Compound & Symmetry & Case & Method & Electron affinity [eV] & experiment \\
\hline
Mg$_2$AsCl(11-20) & R3m, no. 160 & slab thickness = 8.7 Å & RPBE & 4.19 & - \\
GaP(110) & - & slab thickness = 9.7 Å & WC & 4.44 & electron affinity 3.74 eV ((110) face, photoemission ionisation energy less the band gap) \\